Computed values

Cu₂HgSnS₂Te₂ [No. 5], point defect Zn_Cu, 1-in-8 replacement by hybrid DFT (HSE06) -> density of states within about 0.4 eV of the Fermi level 0.177 states/eV per atom
Ti₃MoCo₂ [No. 123] by DFT (PBEsol) -> lowest optical phonon at the zone centre (negative if imaginary) 99.08 cm⁻¹
Ga₆NP₅ [No. 21], point defect Oᵢ×, supercell size: 24 atoms, reference: pure elements by revTPSS (remark: doubtful: it includes the strain energy of another functional's geometry) -> formation energy -1.24 eV
SZO [No. 15] by hybrid DFT (HSE06) -> volume 15.5 Å³/atom; vs measured: SrZrO3 (Pnma): volume = 13.79 Å³/atom (diffraction)
Heusler-type trimanganese silicide by DFT (r2SCAN) -> spin polarisation near the Fermi level 22.11 %, largest spin moment on one atom 2.848 μB; vs measured: ordered moment = 0.19 μB (DO3, for Mn, A,C site)
In5Cl3I2 [C2/m], (100) surface, 19.0 Å film by hybrid DFT (HSE06) -> calculated smallest direct gap 2.275 eV
LaCoBC(001) [No. 129], 7.7-Å-thick slab by HISS (remark: doubtful: the cells may be in different spin or electronic states, so their differences needn't come from the stated change) -> net magnetic moment 0.24 μB/atom
V₂W₃N₅ [No. 8], point defect Oᵢ×, cell size N_atoms = 30 by HSEsol -> density of states within about 0.4 eV of the Fermi level 0.345 states/eV per atom